First-principles data

AgBP2S6, 2D slab by PBE -> electron affinity (EA) 4.50 eV
copper [Fm-3m] by rev-vdW-DF2 (remark: doubtful) -> shear modulus (VRH average) 55.94 GPa, isotropic Young's modulus in the Voigt–Reuss–Hill (VRH) scheme 150.4 GPa, elastic modulus C11 199.4 GPa, elastic modulus C12 141.2 GPa, elastic modulus C44 86.48 GPa, Poisson's ratio νH in the Hill approximation 0.344; vs experimental value: shear modulus = 48.3 GPa (293 K, 99.9% purity), Young's modulus = 130 GPa (soft), C11 = 169 GPa (cubic, single crystal, 298 K, adiabatic), C12 = 121.4 GPa (single crystal, 300 K), C44 = 75.3 GPa, Poisson's ratio = 0.35 (fcc)
BaSrTiPbO6 [Pmm2] by TPSS -> electron effective mass 0.52 mₑ
La4Fe3Sn8 [Pmm2] by PBE -> heat of formation -0.44 eV per atom
ordered Hg0.5Zn0.5Te [R3m] by PBEsol -> total-energy difference E − E_Pm -181.2 meV/atom
CoNiCuAl3 [P3m1] by PBE -> DOS within ~0.2 eV of EF 0.407 states/eV per atom
CdB2I8 [P-3m1] by PBE+D3(BJ) -> atomic volume 40.4 Å3/atom
Gd3Pd5Ga [Imma] by PBE+U -> atomic volume 20.2 Å3/atom
rubidium molybdate [C2/m], uniaxial [100] strain of +1.5% by PBEsol0 (remark: doubtful: it includes the strain energy of another functional's geometry) -> ΔE vs. the undeformed cell 0.652 meV/atom
Zr3Si3N8 [R3], +0.5% uniaxial strain along [0001] by PBE -> lattice parameter along the a axis 9.285 Å, c-axis length 6.780 Å, density 4.626 g/cm^3, average nearest-neighbor distance 1.815 Å, minimum first-shell coordination distance d_min of Si 1.714 Å, longest Si–neighbour distance in the first coordination sphere 1.831 Å
RbLaZr2O6 [Amm2], +1.6% biaxial strain in the (001) plane by PBE -> lattice parameter along the a axis 8.522 Å, cell length b 5.981 Å, c-axis length 5.879 Å, density 5.572 g/cm^3, average nearest-neighbor distance 2.209 Å, minimum first-shell coordination distance d_min of Zr 2.074 Å
ordered Ge0.25Si0.75O2 [C2], (001)-plane biaxial strain: +1%, cell clamped out of plane by MACE-MPA-0 (machine-learned potential) -> ΔE vs. the undeformed cell 0.557 meV/atom, half-trace of the in-plane stress tensor (compression negative) 0.566 GPa
FeCo2Ni [Pmm2] by RPBE (remark: doubtful: it includes the strain energy of another functional's geometry) -> heat of formation -0.02 eV per atom
ordered Cs0.5K0.5F [R-3m], pressure: 2 GPa by PET-OMAD-S (machine-learned potential) -> B0 37 GPa
wurtzite copper(I) iodide [P63mc], uniaxial [0001] strain of +1% by PET-OMat-S (machine-learned potential) -> atomic volume 27.9 Å3/atom; vs experimental value: unstrained CuI (P63mc): volume = 28.51 Å³/atom (diffraction)
LiNbS3 [R3c] by r2SCAN+D3(BJ)-ATM -> calculated Eg^dir 1.223 eV